Simulation summary

Within PET-OMat-S (machine-learned potential), Ga$_3$In$_2$AsSb$_4$ in Cm, monoclinic is found to have an incompressibility of 43 GPa.
Neutral Ge on the Sn site (GeSn) (site 1 of 2) in Sn$_2$GeSiO$_8$ in Pmmm, orthorhombic (24-atom supercell, elemental reference states) was studied in DFT (PBE), where its E$_f$ equals -0.01 eV.
A two-dimensional structure of ordered HfS$_{0.5}$Se$_{1.5}$ in Pm, monoclinic (number of layers: 2) was studied in r²SCAN+D3(BJ), where its theoretical minimum direct energy gap equals 1.004 eV. In the lab, bulk HfS0.5Se1.5 (alloy, P-3m1) shows a band gap of 1.35 eV (300 K, optical absorption edge).
Within AM05, the (010) surface of NiCuAl in Cm (4.1 Å film) (remark: doubtful: it includes the strain energy of another functional's geometry) is found to have a surface energy per unit area of 2.32 J m-2.
Within DFT (PBE), the (11-20) facet of EuGe2-type CaSi$_2$ in P-3m1, trigonal (9.7 Å thin film) is found to have a mean nearest-neighbour distance of 2.631 Å, a distance between the top and bottom atomic planes of the slab of 8.222 Å and a minimum atomic pair distance r$_{min}$ of 2.367 Å.
Al substituting for Zn (site 3 of 3) in Zn3In2O6 in R3m (11.1% Al) was studied in DFT (PBEsol), where its a-axis length equals 3.377 Å, its unit cell dimension c equals 41.95 Å, its average nearest-neighbor distance at the 4-coordinate dopant site equals 1.799 Å and its relative variation of the volume per atom equals -0.731 %.
A neutral vacancy on the Ag sublattice (VAg) in Mg-Au-Ag compound Mg$_6$AuAg in P4/mmm, tetragonal (32-atom supercell) was studied in DFT (PBEsol), where its N(E) within ~0.4 eV of E$_F$ equals 0.340 states/eV per atom.
Within r²SCAN+D3(BJ), a two-dimensional structure of zirconium tin sulfide (ZrSn$_2$S$_6$) in C2/m, monoclinic (thickness 1 layer) is found to have an EA of 5.61 eV.
Within DFT (PBEsol), the (110) surface of FeAl in Pm-3m (10.3 Å film) is found to have an E$_{vac}$ − E$_F$ of 4.65 eV.
The (11-20) facet of BaSrCuO$_2$Br in R3m, rhombohedral (4.1 Å thin film) was studied in DFT (PBE), where its ionization potential (IP) equals 3.16 eV.
The (100) surface of alpha-cristobalite SiO2 in P41212 (7.6 Å film) was studied in non-SCC DFTB (tight binding), where its surface energy per unit area equals 0.56 J m-2. In the lab, SiO2 (amorphous) shows a mean surface energy of 0.27 J/m² (surface enthalpy).
Within DFT (PBE), S-site As (AsS) in spinel CuTi$_2$S$_4$ (doped with 12.5% arsenic) (remark: doubtful) is found to have a N(E) within ~0.4 eV of E$_F$ of 0.403 states/eV per atom.